Hg2UO4 (space group P2/m) | r²SCAN+rVV10 | m*e along the lightest axis 2.55 m₀ | m*e along the heaviest axis 9.65 m₀ | DOS effective mass of electrons mde 5.40 m₀ | energy separation to the next conduction band at the CBM 0.23 eV | smallest splitting between the lowest and next conduction bands near the conduction band minimum 0.12 eV | lowest hole effective mass in any crystal direction 0.95 m₀
LiSr2TcO6 (space group I4/m) | r²SCAN with independent particles and HSE06's gap | independent-particle electronic dielectric constant 6.15 | polarization-dependent absorption edge shift 0.11 eV | theoretical maximum solar cell efficiency for a film 500 nm thick 10.6 % | linear absorption coefficient at a wavelength of 589 nm 0.00 per μm
AlVO4 (space group Cmm2) | r²SCAN+rVV10 | magnetization M 0.0 μB per atom
SrSnO3 (strontium stannate) (space group Imma) | HSE | mean atomic volume 13 Å^3/atom [measured: SrSnO3 (Pnma): volume 13.07 Å³/atom (diffraction)]
RbBaBi (space group P63/mmc) | HSE | computed band gap 0.5 eV
PbZnF6 (space group R-3) | HSE | computed minimum direct band gap 4.13 eV
Hg(SeCN)2 (space group P21/c) | r²SCAN+D4 | mean atomic volume 21 Å^3/atom
YbOs4Sb12 (space group Im-3) | r²SCAN | ΔHf -0.2 eV per atom